Formula  Symmetry  Case  Theory  Remark  Result  experiment
bcc columbium  -  (110) surface plane, 13.8 Å thick film  DFT (LDA)  -  computed band gap E<sub>g</sub> 0.00 eV  bulk Nb (Im-3m): band gap = 0 eV (a metal, no gap)
CuIn<sub>2</sub>  C2/m  (010) surface plane, 7.1 Å thick film  DFT (LDA)  -  E<sub>vac</sub> − E<sub>F</sub> 4.37 eV  -
zirconium(IV) oxide  P4<sub>2</sub>/nmc  point defect Bi<sub>Zr</sub>, 1-in-8 replacement  SevenNet-l3i5 (machine-learned potential)  -  energy of substitution 7.34 eV  -
hexagonal nickel monoselenide  -  -  BLYP  -  mean atomic volume 17.2 Å³ per atom  volume = 15.55 Å³/atom (diffraction)
Pb<sub>3</sub>Ge<sub>8</sub>Si<sub>3</sub>  Cm  -  DFT-PBE  -  density ρ 5.774 g cm⁻³; mean distance to the closest neighbouring atom 2.517 Å; length of lattice vector a 13.96 Å; b lattice parameter 4.157 Å; lattice parameter c 12.84 Å; angle between the a and c axes of the conventional cell 96.33 °  -
HfPtSSe3  Pm  sheet, 2 layers  PBE+D3(BJ)  doubtful  valence band maximum below the vacuum level 5.20 eV  -
In4TeSeS2  P3m1  under -1.5% of biaxial strain in the (0001) plane (on the ordered crystal's own axes)  PBE0  -  computed widest band gap in the vicinity of the Fermi level 1.496 eV; computed gap between the highest occupied and lowest unoccupied levels 1.496 eV  -
Ga<sub>2</sub>AlAsSb<sub>2</sub>  P3m1  point defect Si<sub>Sb</sub> (next to 3 Al and 1 Ga), 1-in-8 replacement  optB88-vdW  -  computed gap between the highest occupied and lowest unoccupied levels 0.000 eV  -